ScMn₂AlAs [I4mm] | SevenNet-0 (machine-learned potential) | volume: 16 Å³/atom
Sn₂Si₄C₅Ge [Pm], ε_[100] = +1%, uniaxial | PET-OMat-S (machine-learned potential) | volume: 14 Å³/atom
MnRh [Pm-3m], +2% biaxial strain in the (001) plane | r²SCAN | volume: 14 Å³/atom; vs observed: unstrained MnRh (Pm-3m): volume 14.20 Å³/atom (diffraction)
Hf₃CN₂ [C2/m] | PET-OMAD-S (machine-learned potential) (remark: without LO-TO splitting) | top optical phonon: 635 cm-1
ordered In₀.₇₅Ga₀.₂₅Te₀.₅Se₀.₅, free-standing 2D crystal, in-plane uniaxial ε = -1%, ⊥ shortest lattice translation | GGA-PBEsol | mean electron mass: 0.19 m_e
WMoO6 [Pmm2], +0.5% biaxial strain in the (010) plane | GGA-PBE | longest distance from Mo to its first shell of neighbours: 1.922 Å | strain normal to the (010) plane: -0.176 %
Zr3SiO8 [P-43m], +3.6% uniaxial strain along [110] | HSE06@PBE | calculated band gap: 5.6 eV
cobalt carbonate [R3̄c] | GGA-PBEsol | largest spin moment on one atom: 2.517 μB